formula & space group & method & result & experiment \\
\hline
fcc iron monohydride & - & r²SCAN & volume 6.8 Å³/atom & - \\
monoclinic TiMgLuH7 & Pm & r²SCAN+rVV10 & volume 8.5 Å³/atom & - \\
orthorhombic NbTi3C4 & Cmmm & r²SCAN & shear modulus 208 GPa; Young's modulus 499 GPa & Ti0.75Nb0.25C (alloy, Fm-3m): Young's modulus 497 GPa (nanoindentation) \\
orthorhombic YLaC2 & Pmn2_1 & PBEsol & density 5.20 g/cm³; energy above competing phases 52 meV/atom; states at Fermi level 0.57 per eV per atom & - \\